Computed values

1. ordered In0.5Al0.5N [P3m1], -1% uniaxial strain parallel to [0001]: PBEsol energy relative to the unstrained structure 1.167 meV atom⁻¹, uniaxial tensile stress (negative in compression) -2.786 GPa
2. 3C-SiC, at a pressure of 5 GPa: PW91 mean high-frequency relative permittivity 6.903, directionally averaged long-wavelength refractive index 2.627, signed birefringence (nε − nω) 0.000 [lab value: SiC (3C, F-43m) at ambient pressure: refractive index 2.64 (at 620 nm, 293 K); SiC (6-layer polytype, P63mc) at ambient pressure: size of the birefringence 0.043 (at 589 nm, Thibault's sodium-light value); SiC (F-43m) at ambient pressure: electronic permittivity 6.52]
3. MgZnSi2O6 [C2/c]: rigid-ion Morse (force field) mean atomic volume 11 Å^3/atom
4. ordered Ge1.5Sn1.5C [R3m]: PET-OMat-S (machine-learned potential) ΔEf 0.5 eV atom⁻¹
5. Li2PdAl [F-43m]: LAK calculated band gap 0.0 eV
6. In2Al2P3As [R3m], -2.4% biaxial strain in the (0001) plane: RPBE calculated lowest direct band-gap energy E_dir 1.536 eV
7. ThAl2 [P6/mmm], +1.2% uniaxial strain parallel to [0001]: PBEsol N(E) within ~0.2 eV of EF 0.230 states/eV per atom, average electron speed at the Fermi level 4.272 10⁵ m/s, energy relative to the unstrained structure 0.628 meV atom⁻¹, uniaxial tensile stress (negative in compression) 0.724 GPa
8. Rb2ZrWCl6 [P-3m1]: PBE effective mass of electrons 0.09 m₀
9. HfSiC2 [P3m1]: SCAN calculated band gap 0.0 eV
10. Si2Bi2O [I4/mmm], at 1 GPa: PBE volumetric strain -2.510 %
11. V2Se8I [I422]: PBE mean atomic volume 27 Å^3/atom
12. TiCo [Pm-3m], -0.75% equibiaxial strain in (001): PBEsol lowest Γ-point phonon frequency excluding acoustic modes (imaginary reported as negative) 235.6 cm⁻¹
13. PtCu3Al6 [Pm]: PET-MAD-S 1.6 (machine-learned potential) bulk modulus K 121 GPa
14. CaF2-type CoSi2, -0.5% equibiaxial strain in (111): SevenNet-l3i5 (machine-learned potential) mean atomic volume 13 Å^3/atom [lab value: unstrained CoSi2 (Fm-3m): volume 12.87 Å³/atom (diffraction)]
15. ordered Ta0.5Nb0.5N [Pmm2], +2% equibiaxial strain in (010): PET-OMat-S (machine-learned potential) mean atomic volume 11 Å^3/atom
16. WCrB8 [C2/m]: PBEsol minimum first-shell distance around B 1.743 Å, distance from B to its farthest first-shell neighbor 2.303 Å